LiRuO$_3$ in No. 161 | r2SCAN | bulk modulus 160 GPa
γ-Nb$_4$N$_3$ in No. 139 | r2SCAN | phonon-limited resistivity at 300 K along the best direction in r2SCAN, with any correction for spin-orbit coupling 33.17 μΩ cm
SnMoO$_2$ in No. 12 | r2SCANh | energy of formation -1.35 eV per atom
W$_3$Al in No. 223 | r2SCAN | shear modulus 155 GPa | Young's modulus 389 GPa
Ba$_2$AmZrO$_6$ in No. 123 | HSE06 | calculated least direct gap 2.62 eV
BeHgSi2P4 in I-4 | r2SCANh, of the electrons alone, at long wavelengths | birefringence 0.000 | refractive index 3.131
tetragonal LiBO$_2$ | r2SCANh | calculated band gap 9.06 eV [lab value: LiBO2 (P21/c): optical gap 7.56 eV (vacuum-UV transmission cutoff)]
VO$_2$(B) | r2SCAN+U | bulk modulus 178 GPa [lab value: VO2 (C2/m): bulk modulus 129.1 GPa (nanostructure, X-ray diffraction in a diamond anvil cell)]
K2TiTeS2 in Cmcm | r2SCAN+rVV10 | shear modulus 15 GPa | Young's modulus 38 GPa
HfZrTaW3 in R3m, (10-11) surface | r2SCAN | surface energy 3.00 J/m²
jeppeite (K2Ti6O13) in C2/m | r2SCANh | calculated least direct gap 4.29 eV | density 3.60 g/cm³ | energy above competing phases -21 meV/atom [lab value: band gap 3.5 eV (powder), density 3.3 g/cm³ (single crystal, whiskers)]
half-Heusler ZrPtSn | optB86b-vdW | net moment 0.00 μB per atom
Ti$_3$WN$_4$ in No. 221 | r2SCAN, from the optical spectrum | plasma energy of the free electrons 8.43 eV
AgZn2AlS4 in I-42m | TASK | calculated band gap 3.47 eV
Cd$_2$Sn$_3$O$_8$ in No. 212 | G0W0@r2SCAN | complexity factor of the holes by G0W0 3.7 | hole mass by G0W0, in the lightest direction 7.04 mₑ | hole mass by G0W0, in the heaviest direction 7.04 mₑ | assured complexity factor of the holes by G0W0 3.0 | assured density-of-states mass of the holes by G0W0 13.15 mₑ
Ti3In2N in P4132 | r2SCAN | resistivity at 300 K of a square wire 8 nm wide in r2SCAN, with any correction for spin-orbit coupling 118.6 μΩ cm | Drude lifetime of the electrons at 300 K in r2SCAN, with any correction for spin-orbit coupling 11.8 fs | phonon-limited resistivity at 77 K by Ziman's formula 9.16 μΩ cm | plasma energy in r2SCAN, with any correction for spin-orbit coupling 2.26 eV | rise of the phonon-limited resistivity with temperature at 300 K in r2SCAN, with any correction for spin-orbit coupling 0.394 % per K | ratio of the highest to the lowest resistivity by direction in r2SCAN, with any correction for spin-orbit coupling 1.00